{"formula": "SnSiO4", "sg": "P4122", "xc": "DFT-r2SCAN", "mean atomic volume [A^3/atom]": 22.0}
{"formula": "body-centered cubic molybdenum", "case": "ε_[001] = -2.4%, uniaxial", "xc": "DFT-r2SCAN", "mean atomic volume [A^3/atom]": 15.5, "expt.": "unstrained Mo (Im-3m): volume = 15.59 Å³/atom (diffraction)"}